First-principles data

formula; space group; functional; volume [Å3/atom]; lab value
SrTa2O6; Pbcn, no. 60; r²SCAN+rVV10; 13; SrTa2O6 (Pnma): volume = 13.12 Å³/atom (diffraction)